Computed values

Li3Ge (space group P-6m2) by DFT (PBE) => mean atomic volume 15.5 A^3/atom
BaMn2Bi2 (space group I4/mmm) by r2SCAN+rVV10 => mean atomic volume 29.3 A^3/atom
PbHgMoO5 (space group C2/c) by r2SCAN meta-GGA => mean atomic volume 16.8 A^3/atom
MnFeP2O7 (space group P1) by r2SCAN+U => mean atomic volume 11.3 A^3/atom
NaMgSi (space group P4/nmm) by DFT (PBE) => mean atomic volume 23.6 A^3/atom
Li2BeCl4 (space group I-42m) by DFT (PBE) => mean atomic volume 22.5 A^3/atom
PrMo2Si2C (space group P4/mmm) by DFT (PBE) => mean atomic volume 16.3 A^3/atom; vs measured: volume 16.01 Å³/atom (295 K, diffraction)
NaWPN4 (space group I-4) by DFT (PBE) => mean atomic volume 15.9 A^3/atom
O2H4SeBr2 (space group P1) by r2SCAN+D4 => mean atomic volume 17.6 A^3/atom
BaS2O7 (space group C2) by r2SCAN meta-GGA => mean atomic volume 15.8 A^3/atom
NbMn6Ir6 (space group Cmcm) by r2SCAN meta-GGA => mean atomic volume 14.4 A^3/atom
BaRu2S2 (space group I4/mmm) by r2SCAN meta-GGA => mean atomic volume 19.3 A^3/atom